{"formula": "AlBN2", "sg": "#51", "case": "at a pressure of 3 GPa", "xc": "rev-vdW-DF2", "electron effective mass [m_e]": 0.50}
{"formula": "rocksalt InN", "sg": "#225", "experimental value": "InN (P63mc): volume = 15.39 Å³/atom (diffraction)", "xc": "r2SCAN", "volume [Å³/atom]": 12.6}
{"formula": "NaGe2", "sg": "#164", "xc": "PBE", "lowest optical phonon at the zone centre (negative if imaginary) [cm⁻¹]": 103.8}
{"formula": "TaMoC2", "sg": "#123", "case": "using the TaNbC2 cell parameters", "xc": "PET-OMat-S (machine-learned potential)", "lowest optical phonon at the zone centre (negative if imaginary) [cm⁻¹]": 60.84}
{"formula": "GdSeS", "sg": "#129", "case": "shear strain of +1.12% between the [100] and [001] directions", "xc": "PBE", "largest spin moment on one atom [μB]": 6.729, "energy relative to the unstrained cell [meV/atom]": 0.308, "shear stress [GPa]": 0.404}
{"formula": "SnCSi", "sg": "#8", "xc": "LDA", "formation energy [eV/atom]": 0.56}
{"formula": "Al2O3", "sg": "#160", "case": "under biaxial strain of -3% in the (0001) plane", "experimental value": "unstrained Al2O3 (hR10, R-3c): band gap = 8.7 eV (ceramic, >99% purity)", "xc": "GW (G0W0 from PBE)", "calculated smallest direct gap [eV]": 7.001}
{"formula": "Cu2Sc2S3Se", "sg": "C2", "case": "at 1 GPa", "xc": "PBEsol", "longest distance from Sc to its first shell of neighbours [Å]": 2.554, "change in volume [%]": -1.357}
{"formula": "BaPbOS", "sg": "#160", "case": "uniaxial strain ∥ [0001]: -2%", "xc": "PBE", "volume [Å³/atom]": 24.8}
{"formula": "CoNi4Cu5", "sg": "#187", "case": "at a pressure of 5 GPa", "xc": "PBEsol", "calculated band gap [eV]": 0.00}
{"formula": "InAu2Sb3", "sg": "#156", "case": "at a pressure of 1.5 GPa", "xc": "TPSS", "density of states within about 0.2 eV of the Fermi level [states/eV per atom]": 0.495}
{"formula": "SnSeTe", "case": "nanosheet", "xc": "LDA", "remark": "doubtful", "work function [eV]": 5.21}
{"formula": "Si7Ge3Sn4", "sg": "#44", "case": "uniaxial strain ∥ [010]: +0.5%", "xc": "r2SCAN", "lattice constant a [Å]": 4.077, "lattice constant b [Å]": 4.131, "lattice constant c [Å]": 40.81, "density [g/cm³]": 4.297, "mean distance to the nearest neighbour [Å]": 2.476, "shortest distance from Ge to its first shell of neighbours [Å]": 2.440}
{"formula": "ZrWGeSi3", "sg": "Amm2", "xc": "PET-OMAD-S (machine-learned potential)", "lowest optical phonon at the zone centre (negative if imaginary) [cm⁻¹]": 129.7}
{"formula": "AlAg3", "sg": "#221", "xc": "PBE", "calculated band gap [eV]": 0.00}
{"formula": "half-Heusler TiPtGe", "sg": "F-43m", "case": "-0.8% biaxial strain in the (001) plane", "xc": "PBEsol", "remark": "without LO-TO splitting", "highest zone-center phonon [cm-1]": 252}
{"formula": "Ge4SSe2Te", "sg": "#6", "case": "+3.6% strain along [100], no Poisson relaxation", "xc": "rev-vdW-DF2", "mean distance to the nearest neighbour [Å]": 2.564, "shortest distance from Ge to its first shell of neighbours [Å]": 2.418, "longest distance from Ge to its first shell of neighbours [Å]": 2.618}
{"formula": "CoNiSi4", "sg": "R-3m", "case": "-1.6% biaxial strain in the (0001) plane", "xc": "PBEsol", "strain normal to the (0001) plane [%]": 1.139}
{"formula": "SiTe2", "sg": "#122", "xc": "HSE06@PBE", "calculated smallest direct gap [eV]": 1.894}
{"formula": "WMoSe3Te", "sg": "#156", "case": "under biaxial strain of -2.4% in the (0001) plane", "xc": "PBE+D3(BJ)", "volume [Å³/atom]": 20.1}
{"formula": "Hf2SnGeO8", "sg": "#71", "case": "at a pressure of 10 GPa", "xc": "HSE06@PBE", "calculated smallest direct gap [eV]": 4.100}
{"formula": "Sr6N2BiAs", "sg": "#225", "case": "using the Sr6N2BiSb cell parameters", "xc": "PBE", "bulk modulus [GPa]": 41}
{"formula": "Sn3ZnO4", "sg": "#8", "xc": "rev-vdW-DF2", "formation energy [eV/atom]": -1.28}
{"formula": "MnCd", "sg": "#221", "xc": "PBE", "mean distance to the nearest neighbour [Å]": 2.846, "lattice constant a [Å]": 3.286, "mean distance from the Cd site to its 8 nearest neighbours [Å]": 2.846}
{"formula": "CrMoO6", "sg": "#123", "xc": "PBE", "volume [Å³/atom]": 12.9}
{"formula": "Nb2SiAs", "sg": "#194", "xc": "LDA", "density of states within about 0.2 eV of the Fermi level [states/eV per atom]": 0.425}
{"formula": "TiMoSe4", "case": "sheet, on the lattice of WMoSe4", "xc": "HSE06", "calculated band gap [eV]": 0.00}
{"formula": "TaPt2S4Se2", "sg": "#164", "case": "using the TaSn2S4Se2 cell parameters", "xc": "PBE+D3(BJ)", "mean distance to the nearest neighbour [Å]": 2.471, "mean distance from the Pt site to its 6 nearest neighbours [Å]": 2.456}
{"formula": "Ga4P2AsSb", "sg": "#8", "xc": "PET-OMat-S (machine-learned potential)", "bulk modulus [GPa]": 60}
{"formula": "HCl", "sg": "#107", "case": "at a pressure of 3 GPa", "xc": "rev-vdW-DF2", "calculated band gap [eV]": 4.48}
{"formula": "ordered Al1.5Ga0.5O3", "sg": "#146", "case": "at a pressure of 12 GPa", "xc": "SCAN", "volume [Å³/atom]": 8.4}
{"formula": "W7Nb", "sg": "#115", "case": "uniaxial strain ∥ [100]: +1.6%", "xc": "LDA", "remark": "doubtful", "density of states within about 0.2 eV of the Fermi level [states/eV per atom]": 0.457}